Calculated properties

Calculations on germanium substituting for gallium (4-fold site) in β-gallium(III) oxide (12.5% Ge doping) with LDA yield a theoretical maximum gap around the Fermi energy of 1.367 eV and a theoretical HOMO-LUMO gap of 0.000 eV. As measured, undoped Ga2O3 (C2/m) has a band gap of 4.9 eV (bulk).
Calculations on Ti2Pt2GeSi (space group R3m, no. 160) with rev-vdW-DF2 yield a theoretical maximum gap around the Fermi energy of 0.913 eV and a theoretical HOMO-LUMO gap of 0.913 eV.
With HSE06@PBE, we obtain for rutile-type zirconium dioxide a theoretical maximum gap around the Fermi energy of 5.506 eV and a theoretical HOMO-LUMO gap of 5.506 eV. Experiment gives ZrO2 (phase not stated) a band gap of 5.8 eV.
Calculations on nitrogen substituting for oxygen (site 2 of 3) in B-tantala (5% N doping) with HSE06@PBE yield a theoretical maximum gap around the Fermi energy of 2.362 eV, a theoretical HOMO-LUMO gap of 1.340 eV, a total spin magnetic moment of the cell of 1 μ_B and a largest on-site spin moment of 0.244 μ_B. Experiment gives undoped Ta2O5 (phase not stated) a band gap of 4.2 eV (300 K).
Calculations on hafnium substituting for zirconium in ZrSn2S4Se2 (space group P3m1, no. 156) (substituted fraction x = 1/4) with LAK yield a theoretical maximum gap around the Fermi energy of 1.034 eV and a theoretical HOMO-LUMO gap of 1.034 eV.
With GGA-PBE, we obtain for In substituting for Zn (site 1 of 2) in 4H-ZnS (space group P63mc) (25% In) (remark: doubtful) a theoretical maximum gap around the Fermi energy of 0.569 eV. In the lab, undoped ZnS (4H, P63mc) shows a band gap of 3.85 eV.
Calculations on zinc-blende silicon carbide with revPBE yield a theoretical maximum gap around the Fermi energy of 1.423 eV and a theoretical HOMO-LUMO gap of 1.423 eV. When it is measured, the band gap is 2.4 eV (3C, indirect).
Calculations on neutral interstitial hydrogen in SnSSe (space group P3m1, no. 156) (supercell of 36 atoms) with PBE+D3(BJ) yield a theoretical maximum gap around the Fermi energy of 0.643 eV and a theoretical HOMO-LUMO gap of 0.000 eV. Experimentally, SnSSe (alloy, P-3m1) has a band gap of 1.59 eV (nanostructure, diffuse reflectance).
Calculations on neutral antisite arsenic on the phosphorus sublattice (site 3 of 3) in Ga6P5As (space group Pmm2, no. 25) (supercell of 24 atoms) with GGA-PBEsol yield a theoretical maximum gap around the Fermi energy of 1.239 eV and a theoretical HOMO-LUMO gap of 1.239 eV.
Calculations on a neutral native cadmium interstitial in cadmium telluride (space group P3m1, no. 156) (supercell of 36 atoms) with HSE06@PBE yield a theoretical maximum gap around the Fermi energy of 0.598 eV and a theoretical HOMO-LUMO gap of 0.545 eV. Experimentally, undoped CdTe (zincblende, F-43m) has a band gap of 1.56 eV (300 K).
With GGA-PBE, we obtain for a neutral missing antimony atom in Ga4SbAs3 (space group P-43m, no. 215) (supercell of 32 atoms) a theoretical maximum gap around the Fermi energy of 0.302 eV and a theoretical HOMO-LUMO gap of 0.000 eV. Measurements on GaAs0.75Sb0.25 (alloy, F-43m) find a band gap of 1.08 eV (film, 300 K, photoemission).
With HSE06@PBE, we obtain for cubic tricesium hexafluoroaluminate a theoretical maximum gap around the Fermi energy of 8.679 eV and a theoretical HOMO-LUMO gap of 8.679 eV.
With r²SCAN, we obtain for lithium substituting for sodium in NaNbS2 (space group P63/mmc, no. 194) (substituted fraction x = 1/8) a theoretical maximum gap around the Fermi energy of 0.815 eV and a theoretical HOMO-LUMO gap of 0.815 eV.
With GGA-PBE, we obtain for tellurium substituting for arsenic in OsPAs (space group Pmn21, no. 31) (substituted fraction x = 1/8) a theoretical maximum gap around the Fermi energy of 0.280 eV and a theoretical HOMO-LUMO gap of 0.000 eV.
With r2SCAN+D3(BJ), we obtain for a neutral missing oxygen atom (site 2 of 2) in Sr2ZrTiO6 (space group I4/m, no. 87) (supercell of 40 atoms) (remark: doubtful: the moment doesn't fit the electron count, so bands are partly filled on this k-mesh) a theoretical maximum gap around the Fermi energy of 2.409 eV and a theoretical HOMO-LUMO gap of 0.000 eV.
With r²SCAN, we obtain for antimony substituting for germanium in antifluorite magnesium germanide (substituted fraction x = 1/8) a theoretical maximum gap around the Fermi energy of 0.332 eV and a theoretical HOMO-LUMO gap of 0.000 eV. In experiments on undoped Mg2Ge (cubic, Fm-3m), the band gap is 0.55 eV.
With PBE+D3(BJ), we obtain for gallium substituting for silicon (site 3 of 3) in silicon dioxide (space group C2, no. 5) (substituted fraction x = 1/8) a theoretical maximum gap around the Fermi energy of 5.516 eV and a theoretical HOMO-LUMO gap of 0.000 eV. Experimentally, undoped SiO2 (phase not stated) has a band gap of 9.0 eV (indirect).
Calculations on Sb substituting for As in zinc-blende AlAs (space group F-43m) (1 in 16) with HSE06@PBE yield a theoretical maximum gap around the Fermi energy of 1.954 eV and a theoretical HOMO-LUMO gap of 1.954 eV. Experimentally, undoped AlAs (F-43m) has a band gap of 2.16 eV (approximate).
Calculations on a neutral native sulfur interstitial in K2Sb2HfS6 (space group P-3, no. 147) (supercell of 33 atoms) with HSE yield a theoretical maximum gap around the Fermi energy of 2.344 eV and a theoretical HOMO-LUMO gap of 2.344 eV.
With GGA-PBEsol, we obtain for a neutral missing lanthanum atom (site 2 of 2) in LiLa4AuO8 (space group Cmmm, no. 65) (supercell of 28 atoms) a theoretical maximum gap around the Fermi energy of 1.555 eV and a theoretical HOMO-LUMO gap of 0.000 eV.
Calculations on SnGeO4 (space group P21/c) with RPBE yield a theoretical maximum gap around the Fermi energy of 0.825 eV and a theoretical HOMO-LUMO gap of 0.825 eV.
Calculations on B2S2Te (space group I41md, no. 109) with LDA yield a theoretical maximum gap around the Fermi energy of 1.709 eV and a theoretical HOMO-LUMO gap of 1.709 eV.
With PBE+D3(BJ), we obtain for a neutral Ge interstitial in Ge4N4OS (space group Cm) (30-atom cell) a theoretical maximum gap around the Fermi energy of 1.154 eV and a theoretical HOMO-LUMO gap of 1.036 eV.
Calculations on a neutral In-on-Al antisite in AlIn3P4 (space group P-43m) (32-atom cell) with r2SCANh yield a theoretical maximum gap around the Fermi energy of 2.100 eV and a theoretical HOMO-LUMO gap of 2.100 eV. In the lab, AlIn3P4 (alloy, P63mc) shows a band gap of 2.05 eV (nanostructure, 300 K, cathodoluminescence).